Na2Co2B12O21 (C2/c): theory against experiment

Volume
- calculated, r²SCAN+U: 9.98 Å³/atom
- expt.: 9.98 Å³/atom (295 K, diffraction)